First-principles data

formula & space group & system & expt. & method & result \\
\hline
GaAl$_{3}$BP$_{5}$ & #160 & - & - & SevenNet-l3i5 (machine-learned potential) & min. optical phonon freq. at Γ (imag. as negative) 64.60 1/cm \\
MgSnN$_{2}$ & #160 & - & MgSnN2 (alloy, Fm-3m): band gap 2.3 eV & r2SCANh & calculated bandgap 0.6 eV \\
LiMgPtP & #216 & - & - & PET-MAD-S 1.6 (machine-learned potential) & volume 14 Å3/atom \\
Ba$_{2}$CuAu & #194 & uniaxially strained by +1.5% along [1$\bar{1}$00] & - & PBEsol & density of states N(E) averaged over approximately E$_{F}$ ± 0.2 eV 0.664 states/eV per atom; energy difference ΔE with respect to the unstrained lattice 0.945 meV/atom; axial stress under uniaxial loading (tensile positive) 0.545 GPa \\
MgTlO$_{6}$Br & #149 & - & - & r2SCAN & volume 12 Å3/atom \\
PbAl2O4 & P6322 & - & - & MS2 & formation energy -2.6 eV per atom \\
K$_{3}$SbS$_{2}$Se$_{2}$ & #42 & - & - & PBEsol & harmonic mean of the directional hole effective masses 1.228 m0; frequency of the highest optical mode at Γ in the computed cell 357.8 1/cm; G$_{H}$ 5.15 GPa; Hill Young's modulus E$_{H}$ 13.89 GPa; VRH Poisson's ratio 0.347; isotropic aggregate V$_{P}$ 2.649 km/s \\
Lu$_{2}$SbTe & #123 & - & - & PBEsol & formation energy -1.1 eV per atom \\
Pb3Sn3S4Se2 & P3m1 & - & - & PET-OMat-S (machine-learned potential) & volume 27 Å3/atom \\
Pd3InSnBi & R3 & on the lattice of Au3InSnBi & - & MACE-MPA-0 (machine-learned potential) & min. optical phonon freq. at Γ (imag. as negative) 30.81 1/cm \\
GaAlNAs & #156 & under 6 GPa pressure & - & r2SCAN+D3(BJ)-ATM & ρ$_{0λ}$ along c 90.71 10⁻¹⁶ Ω m² \\
V$_{5}$W$_{3}$ & #65 & - & - & PET-MAD-S 1.6 (machine-learned potential) & volume 14 Å3/atom \\